Computed values

formula  space group  case  theory  result  measured
Mg2RuH4  Cmcm  -  r2SCAN+rVV10  V/N 9.9 Å3/atom  volume = 10.00 Å³/atom (diffraction)
Mg2Pd5ZnB2  P4/mbm  -  DFT-r2SCAN  crystallographic density Dx 8.27 g/cm3; formation energy with respect to competing phases 78 meV/atom; crystal binding energy relative to isolated atoms 4.24 eV per atom; total density of states (TDOS) at EF 0.42 per eV per atom  -
schiavinatoite (BNbO4)  -  -  r2SCAN with independent particles and HSE06's gap  constringence 27.1  -
TiNiBe4  F-43m  -  DFT-r2SCAN  largest local moment 0.84 μB; spontaneous magnetization 0.40 T; magnitude of the spin polarization at the Fermi level 74 %; energy of the lowest non-ferromagnetic order relative to the ferromagnetic state 140 meV per magnetic atom  -
BeC4O4  I-4, no. 82  -  HSE06, on the structure from r2SCAN, of the electrons alone, at long wavelengths  HSE06 birefringence 0.472; refractive index from the HSE06 hybrid functional 1.754  -
Na2P2Sn  Cmc2_1, no. 36  -  r2SCAN+rVV10  crystallographic density Dx 3.22 g/cm3; formation energy with respect to competing phases 77 meV/atom; crystal binding energy relative to isolated atoms 2.93 eV per atom  -
BPtSr  P-6m2, no. 187  -  DFT-PBEsol  E_form -0.42 eV per atom  -
PbPtSe  P3_121, no. 152  -  DFT-PBEsol  E_form -0.34 eV per atom  -
CaF4Yb  P4/nmm, no. 129  -  DFT-r2SCAN  E_form -4.13 eV per atom  -
F6NbO2W  Cm, no. 8  -  r2SCAN+rVV10  V/N 14.7 Å3/atom  -
Hf3ZrN4  Pm-3m  -  isotropic Eliashberg theory in PBEsol  superconducting transition temperature from isotropic Eliashberg theory 6.8 K  -
AgBiI2Te  P3m1, no. 156  -  DFT-HSE06  calculated electronic band gap 1.09 eV  -
Br8GePb3  R-3m, no. 166  -  vdW-DF3-opt2  V/N 33.4 Å3/atom  -
h-boron nitride  -  gap: G0W0  the Bethe-Salpeter equation (on r2SCAN's bands)  Eb^BSE (lowest singlet exciton) 1.012 eV; energy offset ΔE of the lowest optically bright exciton from the lowest singlet state 71 meV; energy difference ΔE between the first non-dark singlet state and the lowest singlet state 71 meV; first bright exciton's total oscillator strength 25.96 per nm³; f_osc (first bright exciton, optimal polarization) 38.9 per nm³; singlet–triplet energy gap ΔEST 118.8 meV  exciton binding energy = 149 meV (hBN, single crystal, optical absorption and cathodoluminescence)
thorium nitride fluoride (ThNF)  R-3m, no. 166  -  DFT-HSE06  static dielectric constant κ 18.6  -
RbSrBi2O6  P4/mmm  -  r2SCAN, for the best-conducting or the mean polarisation  lowest plasmon energy (best-conducting or mean polarization) 1.52 eV  -